HSE run on BiSbSe2Te, free-standing 2D crystal finished: calculated E_g (direct) = 1.687 eV
HSE06@PBE run on Zn2As2O7 (C2/m) finished: calculated E_g (direct) = 4.446 eV
HSE run on Cr2S3 (R-3) finished: calculated E_g (direct) = 1.271 eV, largest atomic spin magnetic moment = 2.608 μ_B [observed: band gap = 0.98 eV (powder, UV-Vis absorption), ordered moment = 1.36 μB (β, for Cr, 4.2 K, Cr II site)]
DFT-LDA run on half-Heusler HfPtSn, in the TiPtSn lattice finished: calculated E_g (direct) = 1.880 eV
GGA-PBEsol run on ordered Cd0.5Zn0.5GeO3 (R3), in the CdZnHf2O6 lattice finished: calculated E_g (direct) = 0.947 eV
HSE06@PBE run on In4GaAlP6 (Pm), uniaxial strain ∥ [100]: +3%, transverse dimensions constant finished: calculated E_g (direct) = 1.280 eV
GGA-PBEsol run on ordered YGa0.5Al0.5N2 (Pmm2) finished: calculated E_g (direct) = 1.204 eV
HSE run on Cs2SrV4O12 (P4/mmm) finished: calculated E_g (direct) = 4.159 eV
HSE06@PBE run on Ga2AlP2As (P3m1), +1% uniaxial strain along [1-100] finished: calculated E_g (direct) = 2.245 eV
GGA-PBE run on CaMg2Sb2 (P-3m1), +2.4% biaxial strain parallel to (10-10), zero out-of-plane strain finished: calculated E_g (direct) = 1.382 eV
vdW-DF2 run on Ba3Hf2SnO9 (P4/mmm) finished: calculated E_g (direct) = 1.771 eV
HSE06@PBE run on BaSnS2 (P21/c) finished: calculated E_g (direct) = 2.484 eV [observed: band gap = 2.4 eV (monoclinic)]
GW (G₀W₀@PBEsol) run on B3P2As (P3m1) finished: calculated E_g (direct) = 3.418 eV
LAK run on SrSnHf2O6 (P4/mmm) finished: calculated E_g (direct) = 3.622 eV
GGA-PBE run on Sr2CaHf2O7 (I4mm), at 4.5 GPa finished: calculated E_g (direct) = 3.867 eV
HSE run on ZrPbSi2O8 (Pmmm), pressurized to 10 GPa finished: calculated E_g (direct) = 2.172 eV